Ho2CuB4O10 (P21/c): theory against experiment

Volume. Calculations give 8.98 Å³/atom with r2SCAN+U and 8.98 Å³/atom with r2SCAN meta-GGA. Measurements give 9.08 Å³/atom (diffraction).